Computed values

- Si(CN2)2 (space group Pn-3m): HSE06 calculated band gap 5.6 eV
- AgBiCdSe3 (space group Cmcm): a Pourbaix diagram (r2SCAN, with tabulated energies of ions and oxides) largest share of its atoms other than O and H that dissolve or leave as gas at pH 7 from −0.7 to 0.7 V 58 %, volume of the solids with oxygen that it turns into where it is least stable at pH 7 from −0.7 to 0.7 V, over its own 0.0, largest driving force to decompose in water at pH 7 from −0.7 to 0.7 V 0.59 eV per atom
- SF4 (space group Fdd2): r2SCAN+D4 net magnetic moment 0.0 μB per atom
- K2LiAgF6 (space group Fm-3m): r²SCAN formation energy -2.4 eV per atom
- BaMg2MoO6 (space group P-1): r²SCAN net magnetic moment 0.0 μB per atom
- NaCa3S2Br3 (space group P3m1): r2SCAN+rVV10 volume 28 Å³ per atom
- RaSr2Bi2 (space group P-3m1): HSE06 calculated least direct gap 1.29 eV
- Cu3Mn4IrO12 (space group R-3): r²SCAN formation energy -1.4 eV per atom
- Gd4BiO4Cl (space group Cmmm): r2SCAN+rVV10 largest atomic moment 6.85 μB, magnetisation 0.00 T, lead of parallel spins over the best other order -7 meV per magnetic atom
- CsAuS2 (space group P2/c): DD-r2SCANH with spin-orbit coupling excess of the least direct gap over the band gap by DD-r2SCANH 0.07 eV
- Rb2VOCl4 (space group P4mm): r2SCAN+U density 2.78 g/cm³, energy above competing phases -37 meV/atom
- Y3Au7In2 (space group I4/mmm): r²SCAN bulk modulus 105 GPa
- CoMnSi2N4 (space group P21): r²SCAN largest atomic moment 3.81 μB, magnetisation 0.00 T, lead of parallel spins over the best other order -207 meV per magnetic atom
- orthorhombic CrVO4: r2SCAN+U bulk modulus 109 GPa [experiment: bulk modulus = 63 GPa (CrVO4-type)]
- BaAl2Se4 (space group Cccm): r²SCAN formation energy -1.5 eV per atom
- Cs2ReCl6 (space group Fm-3m): r2SCAN+rVV10 rise of pressure for each kelvin at fixed volume and 300 K by r2SCAN 1.85 MPa/K
- N3S3F3 (space group R-3): r2SCAN+D4 formation energy -0.4 eV per atom
- CrAsO4 (space group I41md), pH: 7: a Pourbaix diagram (r2SCAN+U, with tabulated energies of ions and oxides) driving force to decompose in water at pH 7 and 1.23 V 0.23 eV per atom, share of its atoms other than O and H that dissolve or leave as gas at pH 7 and 1.23 V 100 %, volume of the solids with oxygen that it turns into at pH 7 and 1.23 V, over its own 0.0
- V3GaH2 (space group Ama2): r²SCAN formation energy -0.3 eV per atom
- Re3O8 (space group Cmmm): PBE density 7.94 g/cm³, energy above competing phases 79 meV/atom, cohesive energy 5.95 eV/atom, states at Fermi level 0.37 per eV per atom
- BaPbTc2O6 (space group Pmc21): r²SCAN largest atomic moment 1.49 μB, magnetisation 0.00 T, lead of parallel spins over the best other order -381.4 meV per magnetic atom
- RbLiMoO4 (space group Cc): HSE06 calculated least direct gap 6.30 eV, density 3.16 g/cm³, energy above competing phases -24 meV/atom
- K4Ca2Co9Ni4Sb (space group I4/mcm): r²SCAN density 4.53 g/cm³, energy above competing phases 211 meV/atom, cohesive energy 3.53 eV/atom, states at Fermi level 0.75 per eV per atom
- KCoO2 (space group P41212): r2SCAN+U formation energy -1.4 eV per atom
- Ti2InN MAX phase: PBE volume 15 Å³ per atom
- Ca2Zn3Ge (space group P6/mmm): PBEsol, harmonic lowest optical phonon at Γ (negative if imaginary) by PBEsol 88 cm⁻¹, highest phonon at Γ without the LO shift by PBEsol 228 cm⁻¹, lowest phonon among the waves that double the cell (negative if imaginary) by PBEsol -52 cm⁻¹, most imaginary phonon (negative, or 0 if there is none) by PBEsol -52 cm⁻¹, top of the phonon spectrum by PBEsol 235 cm⁻¹
- K5InTe4 (space group I-4): r2SCAN+rVV10 calculated band gap 1.9 eV
- Be2SiO4 (space group Pmn21): HSE06 calculated least direct gap 8.13 eV, density 2.99 g/cm³, energy above competing phases 76 meV/atom [experiment: Be2SiO4 (R-3): band gap = 8.5 eV (single crystal, 300 K, estimate from VUV reflection and luminescence excitation spectra); Be2SiO4 (phenacite, R-3): density = 2.98 g/cm³]
- Ti6RuCu3 (space group P4/mmm): r2SCAN+rVV10 net magnetic moment 0.0 μB per atom
- Ba3Lu4O9 (space group R3): PBE formation energy -3.2 eV per atom
- BiTeI (space group P3m1): r2SCAN+rVV10 density 6.68 g/cm³, energy above competing phases -33 meV/atom, cohesive energy 2.58 eV/atom [experiment: density = 6.91 g/cm³ (experimental density)]
- RaHfBr6 (space group R-3): r2SCAN+rVV10 formation energy -1.9 eV per atom